DFT results

CaCuAgIn in F-43m; PET-OMAD-S (machine-learned potential); mean atomic volume: 19.3 Å3/atom
Mo in Fddd; SevenNet-0 (machine-learned potential) (remark: doubtful: it relaxed to a cell whose proportions differ from the given one's by over 8%); mean atomic volume: 16.1 Å3/atom [experimental value: Mo (Im-3m): volume = 15.59 Å³/atom (diffraction)]